| compound | symmetry | system | functional | remark | result | measured |
|---|---|---|---|---|---|---|
| monoclinic HgFe₂(AsO₄)₂(OH)₂ | P2₁/c | - | HSE06, on the structure from r2SCAN+U | - | ε∞ (HSE06) 3.77 | - |
| Ho3GaO6 | Cmc21 | - | DFT-HSE06 | 4f levels left out | calculated smallest valence-to-conduction band separation at the same k-point 5.47 eV | - |
| MgSn2Sb2 | Cmc21 | - | r2SCAN+rVV10 | - | formation energy -0.03 eV/atom | - |
| Y2TiO5 | Pnma | - | DFT-r2SCAN | - | mass density 5.74 g/cc; E_compound − E_competing phases 100 meV atom⁻¹; cohesive energy 7.03 eV/atom | - |
| NbMoS4 | P-6m2 | - | optB86b-vdW | - | formation energy -1.03 eV/atom | - |
| tetragonal ScZrPb | P4/nmm | - | DFT-r2SCAN | - | shear modulus μ 35 GPa; elastic modulus (E) 92 GPa | - |
| monoclinic KCu₂H₃P₂O₈F₂ | C2/m | - | r2SCAN, with a whole hole | - | O K-edge XANES first-peak cross section (full core hole) 1.281 Mb; O K-edge first-peak energy with a full core hole 535.9 eV; position of the first maximum in the first derivative of the full-core-hole O K-edge XAS spectrum 534.9 eV; O K-edge XAS energy at maximum intensity, E_max (FCH) 535.9 eV | - |
| monoclinic gallium sesquitelluride | Cc | - | G0W0@r2SCAN (with r2SCAN's spin-orbit coupling added) | - | calculated spin-orbit-corrected G0W0 minimum direct gap 1.61 eV; calculated G0W0+SOC direct–fundamental gap difference 0.17 eV | - |
| rhombohedral RbDyO₂ | R3̄m | - | DFT-r2SCAN | 4f levels left out | calculated electronic band gap 4.10 eV | - |
| orthorhombic samarium orthochromite | - | (121) face | r2SCAN+U | 4f levels left out | ionization potential (IP) 5.43 eV | - |
| cubic YSc₃O₆ | Ia3̄ | - | DFT-r2SCAN | - | bulk modulus 175 GPa | - |
| Mg2CdSe3 | Cc | - | derived from AMSET without the carriers' screening of phonons (r2SCAN's bands fitted to HSE06's, with spin-orbit coupling), and from the phonons' Boltzmann equation (r2SCAN) | - | maximum n-type thermoelectric figure of merit at 900 K (κL scaled from 300 K) 0.193 | - |
| Ag2MgSiO4 | I-4 | - | DFT-HSE06 | - | HSE06 maximum zone-center phonon frequency without the non-analytical term correction 892 cm⁻¹; integrated molar absorption coefficient of the strongest IR line at the HSE06 level 1642 km/mol per formula unit; volume-normalized sum of all IR mode intensities calculated with HSE06 42.14 km/mol per Å³; HSE06-calculated ratio of the strongest infrared line's strength to the summed strength of all lines 37 %; ν (strongest IR line, HSE06) 892 cm⁻¹ | - |
| NiSi2 | Fm-3m | - | r2SCAN, at 300 K with vibrations | - | V(300 K) from r2SCAN with phonon contributions 13.17 Å^3/atom | volume 13.17 Å³/atom (diffraction) |
| Mg2InPN4 | Pmn21 | - | strained cells' stresses (r2SCAN) | - | longitudinal elastic constant supplied to AMSET 272 GPa | - |
| AlO(OH) | Pmn21 | - | r2SCAN, static, by perturbation theory | - | maximum static nonlinear optical coefficient d over all directions for parallel polarisations 0.83 pm/V; d_powder(ω = 0) 0.49 pm/V | - |
| cubic La₃HgO | Pm3̄m | - | DFT-r2SCAN | - | net spin moment 0.00 μB per atom | - |
| monoclinic NiPdSi₂ | P2₁/m | (011) face, without spin polarization | DFT-r2SCAN | - | vacuum work function 4.76 eV | - |
| Cu2MgSiTe4 | I-42m | - | DD-r2SCANH with spin-orbit coupling | - | excess of the smallest direct bandgap over the fundamental bandgap at the DD-r2SCANH level 0.10 eV | - |
| orthorhombic HfSnO₄ | Cmmm | - | DFT-r2SCAN | - | bulk modulus 216 GPa | - |
| tetragonal TiCu₂P | I4₁/amd | - | DFT-r2SCAN | - | formation energy -0.63 eV/atom | - |
| rhombohedral CsPd₂O₃ | R3̄m | - | Boltzmann equation in r2SCAN | - | off-diagonal fraction κOD/κL at room temperature (BTE, r2SCAN) 3.90 %; max-to-min anisotropy ratio of the phonon thermal conductivity at room temperature from r²SCAN BTE calculations 4.62; r2SCAN BTE phonon thermal conductivity κph in the direction of poorest heat conduction at room temperature 1.88 W/mK; ⟨Γ/ω⟩ (phonon BTE, r2SCAN, 300 K) 1.19 %; mean phonon thermal conductivity at room temperature calculated with the r2SCAN functional 6.41 W/mK | - |
| hexagonal Ca₃InN₃ | P6₃/m | - | DFT-HSE06 | - | cell volume per atom 17.2 Å^3/atom | - |
| orthorhombic YHf₃N₄ | Cmmm | - | DFT-r2SCAN | - | cell volume per atom 12.2 Å^3/atom | - |